Calculations on hexagonal FeInO3 with GGA-PBEsol (remark: not the ground state; doubtful) yield a lowest zone-centre optic mode frequency (negative when imaginary) of 82.05 cm^-1.
Calculations on W5V3 [Im-3m] with GGA-PBEsol yield a formation energy of -0.1 eV/atom.
Calculations on PdRh2Zn [I-4m2] with r²SCAN yield a volume of 14 A^3/atom.
Calculations on InScB2As4 [I-42m] with BEEF-vdW (remark: doubtful: the gap is so narrow that the bands may be crossed or inverted) yield a theoretical electronic band gap of 0.0 eV.
With WC, we obtain for Li2Na2SSe [P4mm] a formation energy of -1.3 eV/atom.
With PET-MAD-S 1.6 (machine-learned potential), we obtain for zinc blende ZnS a Voigt–Reuss–Hill shear modulus of 34.37 GPa, a VRH Young's modulus of 89.44 GPa, an elastic tensor component C11 of 102.8 GPa, an elastic tensor component C12 of 61.05 GPa, an elastic tensor component C44 of 47.97 GPa and a Poisson's ratio νH in the Hill approximation of 0.301. In the lab, it shows a shear modulus of 31.2 GPa (β), a Young's modulus of 74.5 GPa (Cleartran), a C11 of 104.6 GPa (cubic, 293 K), a C12 of 65 GPa (cubic, single crystal), a C44 of 46.13 GPa (β, single crystal) and a Poisson's ratio of 0.28 (multispectral grade).
Calculations on Ti3C2 [R-3m] with GGA-PBEsol yield a formation energy of -0.8 eV/atom.
With GGA-PBEsol, we obtain for Cs3Rb2LiSb2 [R-3m] an electron band mass of 0.16 m_0.
Calculations on In4LaBa [P6/mmm] with GGA-PBEsol yield a theoretical electronic band gap of 0.0 eV.
With WC, we obtain for CdMg7O8 [Cmmm] (remark: doubtful: it includes the strain energy of another functional's geometry) a formation energy of -2.7 eV/atom.
With PET-OMAD-S (machine-learned potential), we obtain for AlAuTi [Immm] a lowest zone-centre optic mode frequency (negative when imaginary) of 66.81 cm^-1.
With rev-vdW-DF2, we obtain for ZrHfCl4 [Pm] a maximum zone-centre phonon frequency ω_max of the modelled cell of 335.0 cm^-1.
With GGA-PBEsol, we obtain for RhMo [P-6m2] a volume of 14 A^3/atom.
Calculations on MoVC2 [R3m] (on the lattice of TiMoC2) with r2SCAN+SOC yield a theoretical electronic band gap of 0.0 eV.
With AM05, we obtain for half-Heusler IrTiSb [F-43m] (-1.2% uniaxial strain along [110]) a volume of 19 A^3/atom.
Calculations on RhW4 [I4/m] with GGA-PBEsol yield a DOS within ~0.2 eV of EF of 1.057 states/eV per atom, a Voigt–Reuss–Hill shear modulus of 102.1 GPa, a VRH Young's modulus of 275.8 GPa, an elastic tensor component C11 of 448.9 GPa, an elastic tensor component C12 of 197.5 GPa and an elastic tensor component C13 of 270.2 GPa.
Calculations on Cs2Sr2PBi [P4mm] with GGA-PBEsol yield an elastic tensor component C13 of 11.20 GPa, an elastic tensor component C33 of 28.55 GPa, an elastic tensor component C44 of 4.30 GPa, a Poisson's ratio νH in the Hill approximation of 0.295, a polycrystalline longitudinal sound velocity of 2.492 km/s and a shear sound speed (polycrystalline) of 1.344 km/s.
With MGGAC, we obtain for CuRb2F5 [P4/mmm] (remark: not the ground state) a maximum spin magnetic moment on a single atom of 1.246 Bohr magnetons.
With SOGGA11, we obtain for Ir2HfMg [Fm-3m] a DOS within ~0.2 eV of EF of 0.102 states/eV per atom, a Drude ħω_p (rms average over x, y and z) of 1.915 eV and an orientation-averaged ρλ product of 81.41 10⁻¹⁶ Ω m².
With HSE, we obtain for InAl2Co6Hf3 [Immm] (remark: doubtful) a formation energy of -0.5 eV/atom.
With DFT-LDA, we obtain for Ge3SeTe2 [P3m1] a Voigt–Reuss–Hill shear modulus of 33.95 GPa, a VRH Young's modulus of 82.56 GPa, an elastic tensor component C11 of 115.1 GPa, an elastic tensor component C12 of 24.70 GPa and an elastic tensor component C13 of 28.84 GPa.
Calculations on ZnMgGeSiP4 [I-4] with r²SCAN yield an electron band mass of 0.49 m_0.
With GGA-PBEsol, we obtain for NbP [Pnma] an electron-phonon resistivity at 300 K of 54 μΩ-cm. Experiment gives NbP (non-centrosymmetric tetragonal, I41md) a resistivity of 33 μΩ cm (single crystal, 300 K, electrical transport).
Calculations on Hg4BeSe5 [I-4] (+1% biaxial strain in the (001) plane) with PBE0 yield a theoretical Eg^dir of 1.149 eV.